compound, space group, case, method, remark, theoretical E_gap [eV], expt.
Fe3SnGe, -, "(10-11) film, about 8 Å thick (on the ordered crystal's own axes)", HSE06, -, 0.00, -
ZnBr2, I-42d, "(110) surface, 8.2 Å film", HSE06, -, 4.51, -
MnPd4Cu4, -, "thin (110)-oriented layer, ~11 Å thick, indexed on the ordered crystal's axes", r2SCAN, -, 0.00, -
Sc4Rh2AuCu, R-3m, -, HSE06, -, 0.00, -
Mn3Ge, Pm-3m, -, r2SCAN, -, 0.00, "Mn3Ge (phase not stated): band gap 0 eV (a metal, no gap)"
B8 BaO, -, -, HSEsol, -, 3.73, BaO (Fm-3m): band gap 4.2 eV (single crystal)
TaMo2CN2(11-20) surface, P-6m2, film thickness 5.8 Å, HISS, -, 0.00, -
HfTaNb(100) surface, I4mm, film thickness 8.4 Å, HISS, -, 0.00, -
rhombohedral Po, -, -, r2SCAN, doubtful, 0.00, "band gap 0 eV (β, simple rhombohedral, metallic, no gap)"
CaZnAsCl, R-3m, "two-dimensional (2D) nanosheet, 1 layer thick", LDA, -, 1.21, -
Pb5SSe2Te2, Immm, -, GW (G0W0@r2SCAN), -, 0.63, -
Nb5Se4(101) surface, I4/m, film thickness 12.9 Å, SG4, -, 0.00, "bulk Nb5Se4 (I4/m): band gap 0 eV (a metal, no gap)"